First-principles data

At the rSCAN level, an ultrathin sheet of Nb2Se3Te (remark: doubtful: it includes the strain energy of another functional's geometry) shows a ΔEf of -0.9 eV/atom.

According to PBE+D3(BJ), Hf4S5Te3 [Pm] has a ΔEf of -1.4 eV/atom.

Measurements on WO3 (P21/c) find a formation enthalpy of -2.184 eV/atom. According to DFT (PBEsol), WO3 [P4/nmm] (remark: doubtful: it includes the strain energy of another functional's geometry) has a ΔEf of -2.2 eV/atom.

At the TPSS level, TaNbS4 [P-6m2] (remark: doubtful: it includes the strain energy of another functional's geometry) shows a ΔEf of -1.0 eV/atom.

At the WC level, CuPt-ordered Ga2PAs shows a ΔEf of -0.4 eV/atom.

At the DFT (PBE) level, a sheet of Ge2SSe3 shows a ΔEf of -0.1 eV/atom.

At the DFT (PBE) level, HfTi2VO8 [Pmmm] shows a ΔEf of -2.9 eV/atom.

According to MACE-MPA-0 (machine-learned potential), OsFeNi6 [C2/m] has a ΔEf of 0.0 eV/atom.

According to DFT-LDA, LaYO3 [P3m1] (remark: doubtful: it includes the strain energy of another functional's geometry) has a ΔEf of -3.8 eV/atom.

At the MS2 level, an ultrathin sheet of BiSbS3 (remark: doubtful: it includes the strain energy of another functional's geometry) shows a ΔEf of -0.3 eV/atom.

When SrTiO3 (Pm-3m) is measured, the formation enthalpy is -398.9 kcal/mol, or -3.46 eV/atom. At the DFT-LDA level, cubic perovskite SrTiO3 (initialized in Pm-3m symmetry) shows a ΔEf of -3.6 eV/atom.

According to MACE-MPA-0 (machine-learned potential), SnHfSi2O8 [Pm] has a ΔEf of -2.6 eV/atom.